Computed values

formula & space group & system & method & remark & result & measured \\
\hline
PbSb2O6-type strontium metaantimonate & - & - & PBEsol, quasi-harmonic to first order & - & direction-averaged linear CTE at 300 K from PBEsol 5.9 ppm/°C; average linear thermal expansion coefficient from 300 to 1000 K calculated with PBEsol 7.2 ppm/°C; thermodynamic Gruneisen parameter γ$_{th}$ from PBEsol at T = 300 K 0.70 & - \\
monoclinic Ag$_{2}$PbO$_{2}$ (silver plumbite) & #15 & - & HSE06 & - & calculated E$_{g}$ (direct) 2.51 eV & - \\
hexagonal Be$_{3}$IrMn$_{2}$ & #194 & - & r2SCAN & - & net magnetization 0.00 μB per atom & - \\
SrFe(CN)4 & C2/m & - & r2SCAN & the magnetic order is undecided & maximum local magnetic moment 1.77 Bohr magnetons; magnetization 0.00 T; E(lowest non-FM order) − E(FM) 0.0 meV per magnetic atom & - \\
rhombohedral RuScNi$_{2}$O$_{6}$ & #146 & transition: Curie & r2SCAN linear response, mean field & - & mean-field Curie temperature from linear-response theory 626 K & - \\
rhombohedral Tl$_{2}$O (dithallium oxide) & #166 & - & r2SCAN+rVV10 & - & calculated density 10.36 g/cm^3; energy above the lowest-energy combination of other phases -82 meV atom⁻¹; cohesive energy E$_{c}$ 3.20 eV atom⁻¹ & density 10.45 g/cm³, cohesive energy 2.69 eV per atom (heats of formation) \\
tetragonal PtEuAs & #109 & - & r2SCAN & - & maximum local magnetic moment 6.74 Bohr magnetons; magnetization 0.00 T; modulus of the electron spin polarization P(E$_{F}$) 0.0 %; E(lowest non-FM order) − E(FM) 0.0 meV per magnetic atom & saturation moment per atom 2.333 μB (tetragonal LaPtSi-type, single crystal, in a saturating field, 2 K, isothermal magnetisation) \\
WC & R-3m & - & r2SCAN & - & G 284.3 GPa; Young's modulus E 691 GPa & WC (P-6m2): shear modulus 265 GPa; WC (hexagonal, P-6m2): Young's modulus 700 GPa \\
rammelsbergite (nickel diarsenide) & #58 & - & r2SCAN & - & mean atomic volume 16.3 A^3/atom & volume 16.29 Å³/atom (diffraction) \\
cubic OsCoU$_{2}$ & #198 & - & r2SCAN & - & formation energy per atom -0.12 eV atom⁻¹ & - \\
rhombohedral CmTa$_{4}$C$_{5}$ & #166 & - & r2SCAN & - & mean atomic volume 12.0 A^3/atom & - \\
BAsS3 & P213 & - & r2SCAN & - & calculated electronic band gap 2.76 eV & - \\
HfMgP₂ & R-3m & - & HSE06 & - & calculated electronic band gap 0.00 eV & - \\
orthorhombic NaOH (caustic soda) & #63 & - & r2SCAN+rVV10 & - & formation energy per atom -1.47 eV atom⁻¹ & formation enthalpy -425.8 kJ/mol (298 K) \\
rubidium tetrachloroferrate(III) & Cmcm & - & r2SCAN+U+rVV10 & - & formation energy per atom -1.44 eV atom⁻¹ & - \\
orthorhombic VRhLiO$_{4}$ & #74 & - & r2SCAN & - & mean atomic volume 10.2 A^3/atom & - \\
monoclinic MnNaF$_{4}$ & #13 & - & r2SCAN & the magnetic order is undecided & maximum local magnetic moment 3.20 Bohr magnetons; magnetization 0.61 T; E(lowest non-FM order) − E(FM) -0.2 meV per magnetic atom & MnNaF4 (P21/c): ordered moment 3.5 μB (for Mn, 4 K, neutron powder diffraction) \\
rhombohedral HfLi$_{2}$TeO$_{6}$ & #146 & - & r2SCAN+D3 & - & mean atomic volume 10.4 A^3/atom & - \\
orthorhombic Ga$_{4}$Nb & #63 & - & PBE & - & net magnetization 0.00 μB per atom & - \\
hexagonal CoFeAs & #189 & - & r2SCAN & - & calculated electronic band gap 0.00 eV & - \\
monoclinic Ag$_{4}$NaS$_{2}$I & #8 & - & r2SCAN+rVV10 & - & formation energy per atom -0.40 eV atom⁻¹ & - \\
rhombohedral Hf$_{2}$LuN$_{2}$ & #166 & - & PBEsol & - & formation energy per atom -1.57 eV atom⁻¹ & - \\
cubic NiH (nickel monohydride) & #221 & - & PBE & - & calculated electronic band gap 0.00 eV & - \\
orthorhombic ScBiCsF$_{7}$ & #63 & - & HSE06 & - & calculated E$_{g}$ (direct) 6.61 eV; calculated band gap in the presence of spin-orbit coupling 5.44 eV; calculated density 4.97 g/cm^3; energy above the lowest-energy combination of other phases 15 meV atom⁻¹ & - \\
GeSiH6Br2 & Pmc21 & - & r2SCAN+D4 & - & formation energy per atom -0.18 eV atom⁻¹ & - \\
cubic Cr$_{3}$CaCs$_{4}$I$_{12}$ & #204 & - & r2SCAN & - & calculated density 4.57 g/cm^3; energy above the lowest-energy combination of other phases 28 meV atom⁻¹; cohesive energy E$_{c}$ 2.78 eV atom⁻¹ & - \\
rhombohedral RhFe$_{2}$Si & #166 & - & r2SCAN & - & net magnetization 1.29 μB per atom & - \\
LiLa & Pm-3m & - & r2SCAN & - & net magnetization 0.31 μB per atom & - \\
orthorhombic AgYBaTe$_{3}$ & #63 & - & HSEsol & - & mean atomic volume 31.3 A^3/atom & volume 31.42 Å³/atom (diffraction) \\
hexagonal Zr$_{3}$Hf$_{2}$Sb$_{3}$ & #193 & - & r2SCAN & - & maximum local magnetic moment 0.21 Bohr magnetons; magnetization 0.08 T; modulus of the electron spin polarization P(E$_{F}$) 24 %; E(lowest non-FM order) − E(FM) 8 meV per magnetic atom & - \\
trigonal V$_{2}$YK$_{3}$O$_{8}$ & #164 & - & PBE & - & net magnetization 0.00 μB per atom & - \\
cubic V$_{2}$FeO$_{4}$ & #227 & - & r2SCAN+U & - & calculated density 4.83 g/cm^3; energy above the lowest-energy combination of other phases -35 meV atom⁻¹ & density 4.89 g/cm³ (spinel, X-ray density) \\